Calculations on Tl2SrPbI6 (space group C2/m) with revPBE (remark: doubtful) yield a hole effective mass (harmonic mean over directions) of 1.386 m_e.
With DFT-PBEsol, we obtain for B1 ZrN a DOS within ~0.4 eV of EF of 0.326 states/eV per atom, a shear modulus (VRH average) of 159.3 GPa, a Young's modulus (Voigt–Reuss–Hill average) of 399.5 GPa, an elastic stiffness c11 of 580.0 GPa, an elastic stiffness c12 of 115.8 GPa and an elastic stiffness c44 of 123.3 GPa. As measured, it has a shear modulus of 153 GPa (rock salt, average shear modulus), a Young's modulus of 510 GPa (fcc), a C11 of 471 GPa (295 K, neutron scattering), a C12 of 88 GPa (295 K, neutron scattering) and a C44 of 138 GPa (rock salt).
With DFT-PBE, we obtain for a Zr_Ta center (site 4 of 4) in Ta5NbN6 (space group Cm) (substituted fraction x = 1/10) (remark: doubtful: it includes the strain energy of another functional's geometry) a substitution energy E_sub of -1.24 eV.
With DFT-PBE, we obtain for a neutral Sn_Si center (site 3 of 4) in ordered Sn0.2Si0.8C (space group R3m) (supercell size: 30 atoms) a calculated largest energy gap near the Fermi level of 1.215 eV and a calculated E_gap (HOMO-LUMO) of 1.215 eV.
Calculations on ordered Ga2Se1.5Te1.5 (space group Cm) with PBE+D3(BJ) yield a calculated electronic band gap of 0.00 eV.
Calculations on Al substituting for Ge (next to 2 Ge, 2 Pd and 4 Pt) in Pt3PdGe2Si2 (space group Pm) (25% Al) with SCAN yield a DOS within ~0.4 eV of EF of 0.232 states/eV per atom.
Calculations on MoFePtNi (space group P4mm) with PET-OMat-S (machine-learned potential) yield a shear modulus (VRH average) of 100.4 GPa, a Young's modulus (Voigt–Reuss–Hill average) of 261.6 GPa, an elastic stiffness c11 of 400.6 GPa, an elastic stiffness c12 of 81.66 GPa, an elastic stiffness c13 of 177.8 GPa and an elastic stiffness c33 of 308.7 GPa.
Calculations on a two-dimensional structure of B2CTe (space group P3m1) (3 monolayers) with rev-vdW-DF2 (remark: doubtful: differences from other cells or methods may come from unequal k-meshes, smearings or other settings) yield an avg. NN distance rNN of 1.805 Å, a thickness between the outermost atoms of 15.62 Å and a mean interlayer d-spacing of 6.247 Å.
With DFT-PBEsol, we obtain for Ag8S3O (space group F-43m) an electron band mass of 0.38 m_e.
Calculations on Sc substituting for Y in tetragonal YC2 (space group I4/mmm) (1 in 8) with DFT-r2SCAN yield a DOS within ~0.4 eV of EF of 0.260 states/eV per atom.
With DFT-PBEsol, we obtain for a N_C center (next to 3 Si and 1 Ta) in TaSiC2 (space group P63mc) (substituted fraction x = 1/16) a lattice parameter along the a axis of 3.170 Å, a lattice constant c of 11.10 Å, a mean dopant-site bond length (CN = 4) of 1.992 Å and a volume change per atom of -0.558 %.
Calculations on Sr2ZrTiO6 (space group Fm-3m) with DFT-PBEsol yield a calculated electronic band gap of 2.45 eV.
Calculations on a neutral V_Na center (site 3 of 3) in Na5LiF6 (space group P-3m1) (pure-element reservoirs, 36-atom supercell) with DFT-PBE yield a defect formation energy of 5.86 eV.
With SevenNet-0+D3(BJ) (machine-learned potential), we obtain for In2AlN2P (space group Cm) a bulk modulus B of 95 GPa.
Calculations on the Au (111) surface (21.6 Å thick layer) with DFT-PBE yield an avg. NN distance rNN of 2.950 Å, an extent of the slab's atomic coordinates along the surface normal of 19.36 Å and a minimum interatomic distance of 2.948 Å.
With DFT-PBE, we obtain for Ag (remark: doubtful: the k-mesh, or the interpolation on it, may be too coarse) a DOS within ~0.4 eV of EF of 0.302 states/eV per atom.
With PBE+D3(BJ), we obtain for a two-dimensional structure of beta-ZrNCl (3 monolayers) a hole effective mass (harmonic mean over directions) of 1.202 m_e.
Calculations on a Pb_Ta center (site 1 of 2) in ordered Ta0.5Nb0.5C (space group P-6m2) (substituted fraction x = 1/9) with DFT-PBE yield a lattice parameter along the a axis of 3.737 Å, a lattice constant c of 13.43 Å, a mean dopant-site bond length (CN = 5) of 2.361 Å and a volume change per atom of 2.386 %.
Calculations on a neutral V_Fe center in a sheet of FePS3 (supercell size: 30 atoms) with DFT-PBEsol yield a work function Φ of 5.17 eV.
With DFT-r2SCAN, we obtain for a Mo_Nb center (6-fold site) in Ti2NbAlC2 (space group P3m1) (substituted fraction x = 1/8) (remark: doubtful: it includes the strain energy of another functional's geometry) a substitution energy E_sub of 1.06 eV.
Calculations on the B1 ZnO (110) surface (10.7 Å thick layer) with DFT-r2SCAN (remark: doubtful: it includes the strain energy of another functional's geometry) yield a surface energy σ of 1.78 J/m2.
Calculations on the B1 ZrC (001) surface (9.3 Å thick layer) with PET-MAD-S 1.6 (machine-learned potential) yield a surface energy σ of 1.82 J/m2. In experiments on ZrC (Fm-3m), the mean surface energy is 0.9 J/m².
With PBE+D3(BJ), we obtain for a sheet of SnSSe (space group Pmn21) (2 layers) a calculated lowest direct band-gap energy E_dir of 0.994 eV.
Calculations on the wolframite-type MgWO4 (010) surface (11.5 Å thick layer) with DFT-PBE yield an electron affinity of 3.47 eV.
With DFT (LDA), we obtain for RuAl (space group P213) an atomic volume of 13.4 Å³/atom. As measured, RuAl (Pm-3m) has a volume of 13.39 Å³/atom (diffraction).
With DFT-HSE06, we obtain for the PbSnTe2 (11-20) surface (space group R-3m) (9.0 Å thick layer) a calculated lowest direct band-gap energy E_dir of 1.089 eV.
Calculations on Mg3In2SiO8 (space group Cm) with DFT-PBE yield a calculated electronic band gap of 2.24 eV.
Calculations on a neutral V_In center in InCu3O2 (space group R-3m) (pure-element reservoirs, 24-atom supercell) with PBE+rVV10L (remark: doubtful: it includes the strain energy of another functional's geometry) yield a defect formation energy of 0.44 eV.
Calculations on the (010) surface of RuIrO4 (space group Cmmm) (6.3 Å film) with SevenNet-0 (machine-learned potential) yield a surface energy σ of 0.95 J/m2.
With DFT-PBEsol, we obtain for LuAl3 (space group P63/mmc) an E_f of -0.40 eV atom⁻¹.
Calculations on Sb (space group Fm-3m) with DFT-PBE yield a lattice parameter along the a axis of 4.793 Å, a mass density of 7.346 g cm⁻³, an avg. NN distance rNN of 3.389 Å and an average distance from Sb to its 12 nearest neighbors of 3.389 Å. Experiment gives it a = 4.61 Å (diffraction). Experiment gives Sb (rhombohedral, R-3m) a density of 6.7 g/cm³ (293 K).
Calculations on LaRu3Si2 (space group P6/mmm) with revTPSS yield a DOS within ~0.4 eV of EF of 0.820 states/eV per atom.